Simulation summary

formula; symmetry; functional; result; expt.
Al11 Rh1 Y1; C2/m; r²SCAN; volume 16.7 A^3/atom; -
Al1 Si1 Sr2; Amm2; r²SCAN; "σ_abs/V for a small spherical nanoparticle in water at λ = 400–700 nm 17 μm²/μm³; σ_abs/V for a small spherical nanoparticle in water at λ = 700–1350 nm 5.1 μm²/μm³"; -
nickel orthotellurate; R3̄; r2SCAN+U; "convex hull distance ΔE_hull 39 meV atom⁻¹; ρ_calc 6.09 g/cm³; formation energy per atom including spin-orbit coupling -1.216 eV per atom"; Ni3TeO6 (R3): formation enthalpy -1265 kJ/mol, or -1.311 eV/atom (powder, 298 K, transpiration vapour pressure)
Co1 Cr8; I4/mmm; r²SCAN; "Cr 3d orbital occupancy per atom 5.1; EF-referenced center of mass of the occupied Cr 3d partial DOS -2.32 eV; Co 3d orbital occupancy per atom 7.8; EF-referenced center of mass of the occupied Co 3d partial DOS -2.14 eV"; -
tin(II) bromide; P6₃/m; r2SCAN+rVV10; "average QTAIM charge of Sn 1.19 e; average QTAIM charge of Br -0.60 e"; -
F5 Ni1 Sc1; C2/c; r2SCAN+U shifted to the HSE06 gap; "long-wavelength refractive index 1.53; ion-clamped dielectric constant 2.33; refractive index at a wavelength of 589 nm 1.54; Δn (long-wavelength limit) 0.053; Δn(589 nm) 0.056; V-number 63"; -
Na3 Nb1 S4; Fdd2; r²SCAN; "Nb 4d orbital occupancy per atom 3.8; S 3p orbital occupancy per atom 4.8; centroid of the occupied S 3p PDOS (E_VBM = 0) -1.45 eV"; -
Ba1 Cr1 I1 O6; P312; r²SCAN; "Cr quadrupolar coupling constant CQ (absolute value) 5.87 MHz; frequency of the uppermost Cr NQR line 2.94 MHz; Vzz at the I nucleus 2.96 ×10²¹ V/m²; ηQ(I) 0.12; I quadrupolar coupling constant CQ (absolute value) 49.2 MHz; frequency of the uppermost I NQR line 14.7 MHz"; -